First-principles data

Q: What does r2SCAN meta-GGA give for SrAu4S3 [P21/m, #11]?
A: The formation energy from the elements is -0.68 eV/atom.

Task: estimate the r²SCAN+U result for CoGaGeO5 [Pnma, #62].
Answer: volumetric mass density 5.28 g/cm^3 and energy relative to the most stable decomposition products 85 meV atom⁻¹

Task: estimate the r2SCAN meta-GGA result for a Be9BO9N(1 0 -2) slab [Cm, #8].
Answer: surface energy σ 1.49 J/m^2

Task: estimate the r²SCAN+U result for NiVO2 [R-3m, #166].
Answer: largest local moment 2.24 μ_B, magnetization 0.00 T and FM stabilisation energy against the most favourable competing order -95 meV per magnetic atom

Task: estimate the r²SCAN+rVV10 result for Au2SbO3 [Pmmm].
Answer: total magnetic moment per atom 0.00 Bohr magnetons per atom

Task: estimate the r²SCAN+rVV10 result for rocksalt CsH.
Answer: shear modulus of elasticity 7 GPa and modulus of elasticity 17 GPa

Q: What does r2SCAN meta-GGA give for TiNbCrMnNi [P4mm]?
A: The formation energy from the elements is -0.11 eV/atom.

Q: What does r2SCAN meta-GGA give for CaMo3P [P-3m1, #164]?
A: The formation energy from the elements is -0.49 eV/atom.

Q: What does an optimally tuned hybrid with spin-orbit coupling give for CaLuAgTe3 [Pnma, #62]?
A: The calculated electronic band gap is 1.68 eV.

Q: What does r2SCAN meta-GGA give for Ti2Mn3Al [Cmcm] (remark: the magnetic order is undecided)?
A: The total magnetic moment per atom is 0.19 Bohr magnetons per atom.

Task: estimate the r²SCAN+rVV10 result for Ru3As2 [P21/c, #14].
Answer: total magnetic moment per atom 0.00 Bohr magnetons per atom

Task: estimate the r²SCAN+U result for kieserite-type FeSO4·H2O.
Answer: bulk modulus B 52 GPa
In the lab, it shows a bulk modulus of 45 GPa (high-pressure diffraction).

Task: estimate the r2SCAN meta-GGA result for NiSnTe [P213, #198].
Answer: shear modulus of elasticity 45 GPa and modulus of elasticity 116 GPa

Task: estimate the r2SCAN meta-GGA result for LaNb3Ga2B4 [P2/c, #13] (nonmagnetic calculation).
Answer: cell volume per atom 14.8 Å3/atom

Task: estimate the r2SCAN meta-GGA result for PbF2 [I41/amd, #141].
Answer: total magnetic moment per atom 0.00 Bohr magnetons per atom

Q: What does r2SCAN meta-GGA give for MgNi3Pd4 [P4/mmm, #123]?
A: The shear modulus of elasticity is 54 GPa and the modulus of elasticity is 146 GPa.